Simulation summary

We ran PBEsol on trigonal AlGa$_{7}$N$_{8}$ in P3m1, #156 and found that its volume is 11.2 Å³ per atom.

We ran PBE on hexagonal MoMg$_{2}$As$_{2}$F in P$\bar{6}$m2, #187 and found that its formation energy is -0.88 eV per atom.

When Nb$_{3}$Mo$_{3}$AgAl in Pmm2, no. 25 (+2.4% uniaxial strain along [010]) is calculated with WC, the density of states within about 0.2 eV of the Fermi level is 1.080 states/eV per atom.

When orthorhombic Sc$_{3}$InN$_{4}$ in Pmm2, #25 (+3% (001) biaxial strain, out-of-plane dimension fixed) is calculated with HSE06, the calculated band gap is 2.19 eV.

We ran PBE+D3 on elpasolite LaLiCs$_{2}$I$_{6}$ (remark: doubtful: it includes the strain energy of another functional's geometry) and found that its formation energy is -1.81 eV per atom.

We ran r²SCAN on orthorhombic Al$_{2}$Mo$_{3}$Nb$_{3}$ in Pmm2, #25 (uniaxial strain ∥ [100]: +0.8%) and found that its longest distance from Al to its first shell of neighbours is 2.856 Å and its mean transverse strain is -0.190 %.

We ran r²SCAN on rhombohedral Ga$_{7}$Sn in R3, #146 and found that its formation energy is 0.13 eV per atom.

We ran PBEsol on monoclinic GeSiN$_{2}$O in P2$_{1}$, #4 (+1.5% (010) biaxial strain, out-of-plane dimension fixed) and found that its mean distance to the nearest neighbour is 1.705 Å, its shortest distance from Si to its first shell of neighbours is 1.640 Å and its longest distance from Si to its first shell of neighbours is 1.747 Å.

We ran HSE06 on tetragonal MoV$_{2}$WO$_{10}$ in P$\bar{4}$, #81 (uniaxial strain ∥ [100]: -1%) and found that its magnetic moment is 0.14 μB per atom.

When Ge4S2SeTe in Pm (+1% biaxial strain in the (001) plane) is calculated with PBE0@PBE, the calculated smallest direct gap is 1.857 eV.

When AlB3N4 in Imm2 (at 1.5 GPa) is calculated with PBE+D3(BJ), the volume is 9.8 Å³ per atom.

When tetragonal BaCaSn$_{2}$O$_{6}$ in P4/mmm, no. 123 is calculated with rigid-ion Morse (force field), the lowest optical phonon at the zone centre (negative if imaginary) is -42.34 cm⁻¹.

We ran HSE06 on hexagonal ZnSe in P6$_{2}$22, #180 and found that its calculated band gap is 1.76 eV. When ZnSe (zincblende, F-43m) is measured, the band gap is 2.71 eV (300 K).

We ran PBE+D3(BJ) on BiVS4 in P2/m (on the lattice of BiVSe4) and found that its magnetic moment is 0.03 μB per atom.

We ran PET-MAD-S 1.6 (machine-learned potential) on a 2D sheet of SnTaSe$_{4}$ (both in-plane lattice constants changed by +2%) and found that its energy relative to the unstrained cell is 8.244 meV/atom and its mean in-plane stress, positive in tension is 1.536 N/m.

We ran optB88-vdW on 2H-TaS$_{2}$ and found that its volume is 19.7 Å³ per atom. In experiments on it, the volume is 19.18 Å³/atom (diffraction).

When a 2D sheet of BiAgPCl is calculated with r²SCAN (remark: without LO-TO splitting), the highest zone-center phonon is 304 cm⁻¹.

We ran PBEsol on cubic Ti in Im$\bar{3}$m, #229 and found that its volume is 16.5 Å³ per atom. In the lab, it shows a volume of 17.68 Å³/atom (298 K, diffraction).

We ran r²SCAN+rVV10 on trigonal Mo$_{2}$SeTe$_{3}$ in P3m1, #156 and found that its volume is 24.4 Å³ per atom.

When a 2D sheet of PbFI (both in-plane lattice constants changed by -0.75%) is calculated with r²SCAN, the ionization energy is 6.84 eV.

When rhombohedral Nb$_{3}$Ta$_{4}$C$_{7}$ in R$\bar{3}$m, #166 (+1.5% (0001) biaxial strain) is calculated with PET-MAD-S 1.6 (machine-learned potential), the volume is 11.4 Å³ per atom.

When Co3NiGeSi3 in R3 is calculated with revPBE, the calculated band gap is 0.00 eV.

When rhombohedral Zn$_{5}$STe$_{4}$ in R3m, #160 is calculated with MACE-MPA-0 (machine-learned potential), the volume is 28.0 Å³ per atom.

When hexagonal Pd$_{2}$Co$_{2}$SiGe in P$\bar{6}$m2, #187 is calculated with LDA (remark: not the ground state; doubtful: it includes the strain energy of another functional's geometry), the formation energy is -0.22 eV per atom.

When hexagonal MoB$_{2}$ in P6$_{3}$/mmc, #194 is calculated with PW91, the density of states within about 0.4 eV of the Fermi level is 0.298 states/eV per atom.

We ran vdW-DF-cx on a 2D sheet of GeSb$_{2}$Se$_{4}$ (both in-plane lattice constants changed by -0.8%) (remark: doubtful) and found that its ionization energy is 4.79 eV.

We ran GFN1-xTB (tight binding) on Si2CGe in Cm (+2% biaxial strain in the (001) plane, other dimensions held) and found that its calculated band gap is 0.15 eV.

When trigonal Sn$_{2}$K$_{2}$CS in P3m1, #156 (shear strain of +6.75% between the [1$\bar{1}$00] and [0001] directions) is calculated with r²SCAN, the density of states within about 0.2 eV of the Fermi level is 0.667 states/eV per atom.

When trigonal MoHf$_{3}$S$_{8}$ in P$\bar{3}$m1, #164 is calculated with rVV10, the bulk modulus is 42 GPa.

We ran AM05 on rhombohedral AlVO$_{3}$ in R32, #155 (+1.5% (0001) biaxial strain) and found that its magnetic moment is 0.40 μB per atom.

We ran PBE on ZnGeAs2 in P-4m2 and found that its elastic Debye temperature is 296.2 K. As measured, ZnGeAs2 (I-42d) has a Debye temperature of 263 K (from elastic constants).

When orthorhombic Ti$_{3}$SrBa$_{2}$O$_{9}$ in Cmmm, #65 (+1% (001) biaxial strain) is calculated with rigid-ion Morse (force field), the volume is 12.7 Å³ per atom.